First-principles data

Within GW (G₀W₀@PBE), Mo1 Se1 Te1 (No. 160) ([11̄00]–[112̄0] shear strain: +2.25%) is found to have a calculated smallest direct gap of 1.593 eV.
N11 Na3 V6 (No. 100) (-2% uniaxial strain parallel to [100]) was studied in PBE0, where its calculated smallest direct gap equals 2.812 eV.
Within GGA-PBEsol, rhombohedral perovskite LaAlO₃ (+2% uniaxial strain parallel to [0001]) is found to have a calculated smallest direct gap of 3.936 eV. As measured, unstrained LaAlO3 (perovskite, R-3c) has a band gap of 5.6 eV.
O6 Pb2 Sn1 Zr1 (No. 25) (-0.75% uniaxial strain parallel to [100]) was studied in mBJ, where its calculated smallest direct gap equals 3.769 eV.
Within HSE06@PBE, PbSbAsO6 (P-31c) (+2.4% biaxial strain in the (0001) plane, other dimensions held) is found to have a calculated smallest direct gap of 3.266 eV.
Within RPBE, CuPt-ordered InGaP₂ (No. 160) ((101̄0) biaxial strain, ε = -3.6%) is found to have a calculated smallest direct gap of 0.644 eV. Measurements on unstrained Ga0.5In0.5P (CuPt-ordered, R3m) find a band gap of 1.85 eV (298 K, ordered alloy, smallest gap observed).
O5 Ti1 W1 (No. 31) ([100]–[001] shear strain: +3.6%) was studied in GGA-PBEsol, where its calculated smallest direct gap equals 1.383 eV.
alpha-cristobalite SiO₂ was studied in B3LYP, where its calculated smallest direct gap equals 7.533 eV. Experimentally, SiO2 (P42/mnm) has an optical gap of 8.75 eV (single crystal, 290 K, optical absorption threshold).
Within PBE0, As4 Cd3 Mg3 (No. 111) is found to have a calculated smallest direct gap of 1.159 eV.
Within GGA-PBEsol, Zn4S3O (Cm) (+2.4% biaxial strain in the (010) plane, other dimensions held) is found to have a calculated smallest direct gap of 0.509 eV.
Within HSE06@PBE, Mg1 O1 is found to have a calculated smallest direct gap of 6.238 eV. Experiment gives it a band gap of 7.8 eV (magnesia).
Within GGA-PBE, C5 Ge1 Si4 (No. 8) is found to have a calculated smallest direct gap of 2.009 eV.
Within HSE, alpha-AlPO₄ (pressurized to 15 GPa) is found to have a calculated smallest direct gap of 8.207 eV.
Al2 Bi1 O6 Sc1 (No. 121) was studied in HSE, where its calculated smallest direct gap equals 3.824 eV.
Within RPBE, S1 Se1 Zn2 (No. 156) (+1.5% equibiaxial strain in (0001), other strain components zero) is found to have a calculated smallest direct gap of 1.343 eV.
Within HSE03, Se1 Te1 Zn2 (No. 115) is found to have a calculated smallest direct gap of 1.621 eV. In experiments on ZnSe0.5Te0.5 (alloy, F-43m), the band gap is 2.12 eV.
Within GW (G₀W₀@PBE), Ge1 O4 Sn1 (No. 216) is found to have a calculated smallest direct gap of 4.387 eV.
Within revPBE+D3(BJ), As4 B2 Ba3 (No. 19) is found to have a calculated smallest direct gap of 1.461 eV.
Within HSE06@PBE, Al2 Ca1 O6 Zr1 (No. 155) is found to have a calculated smallest direct gap of 5.676 eV.
Within GGA-PBEsol, CsGeBrCl2 (P4/mmm) is found to have a calculated smallest direct gap of 0.311 eV.
Within PBE+D3(BJ), Al1 B7 N8 (No. 44) (pressurized to 8 GPa) is found to have a calculated smallest direct gap of 2.836 eV.
Br2 Cu1 Li1 (No. 115) ((001) biaxial strain, ε = +1.5%) was studied in B3PW91, where its calculated smallest direct gap equals 2.980 eV.
Within HSE06@PBE, HgO (P3221) (+1.5% uniaxial strain along [1-100], other dimensions held) is found to have a calculated smallest direct gap of 2.419 eV.
defect stannite ZnIn₂Se₄ was studied in HSE06@PBE, where its calculated smallest direct gap equals 1.679 eV. Measurements on ZnIn2Se4 (I-42m) find a band gap of 1.82 eV (film, 293 K, optical absorption).